Computed values

silicon chloride trifluoride (SiClF3) in P21 by r2SCAN+rVV10 => net spin moment 0.00 μB per atom
antiperovskite Co3InN by DFT-r2SCAN => formation energy 0.00 eV per atom
KCuTe2 in P4/nmm by DFT-r2SCAN => crystal density 5.02 g cm⁻³, energy relative to competing phases 16 meV/atom, cohesion energy 2.89 eV per atom, DOS(E_F) 0.40 per eV per atom
vanadium(II) oxide (VO) in R3m by r2SCAN+U => atomic volume 10.1 Å^3/atom; vs measured: VO (Fm-3m): volume = 8.57 Å³/atom (diffraction)
Rb2V4O9 in C2 by DFT-r2SCAN => crystal density 3.62 g cm⁻³, energy relative to competing phases 0 meV/atom, cohesion energy 5.64 eV per atom
double perovskite Ca2FeMoO6 by r2SCAN+U => computed minimum direct band gap 0.69 eV
Mg4O3(OH)2 in P-3m1 by vdW-DF3-opt2 => computed E_gap 4.30 eV
URhIn4Ga in P4/mmm by DFT-r2SCAN => maximum local magnetic moment 2.53 μB, magnetization 0.00 T, absolute spin polarisation at the Fermi level 0.0 %, ferromagnetic stabilization energy relative to the lowest competing magnetic order -451 meV per magnetic atom